1. AuRhZn₂ (P4/mmm): DFT (r2SCAN) theoretical Eg 0.00 eV
2. 10^20.43 cm⁻³ Nb-doped WS₂ from growth at 650 °C and anion share 0.85: VASP (PBEsol with hybrid band edges) log₁₀ of the hole density in cm⁻³ 20.43, chemical potential excess over saturation 0.184 eV
3. Cl₃InLa₃ (Pm3̄m): r2SCAN+rVV10 ΔEf -1.79 eV atom⁻¹
4. Si: the Si(001) surface with 1 C, 1 O and 1 H added, structure a9891e: our DFT code (PBEsol) energy referenced to the starting point -1.72 eV
5. tetragonal H₂Zr: DFT (r2SCAN) mean atomic volume 9.2 Å3/atom [measured: volume = 9.09 Å³/atom (diffraction)]
6. matlockite-type BiIO: HSE06+D3 mean atomic volume 23.2 Å3/atom [measured: volume = 24.34 Å³/atom (295 K, diffraction)]
7. 10^20.6 cm⁻³ Mg-doped CuGaO₂ from growth at 400 °C, Cu share 1 and anion share 0.5: VASP (PBEsol with hybrid band edges) log₁₀ of the hole density in cm⁻³ 18.77, log₁₀ of the charge carried by compensating defects in e per cm³ 16.83
8. ordered AgI₀.₂₅Br₀.₇₅ (Pm3̄m): r2SCAN+rVV10 mass per unit volume 6.70 g/cm^3, decomposition energy (negative if stable) 9 meV atom⁻¹, energy of cohesion 2.71 eV atom⁻¹
9. Sr2MnFeO6 (R-3m): r2SCAN+U ΔEf -2.39 eV atom⁻¹
10. Ca₄Cu₈H (Pm), NSP calculation: DFT (r2SCAN) mass per unit volume 5.04 g/cm^3, energy of cohesion 3.31 eV atom⁻¹, Fermi-level density of states 0.396 per eV per atom
11. NaO₂Y (R3̄m): mBJ theoretical TB-mBJ direct–fundamental bandgap difference ΔEg 0.27 eV
12. PrCoGa3 (I4mm): DFT-LDA ΔEf -0.53 eV atom⁻¹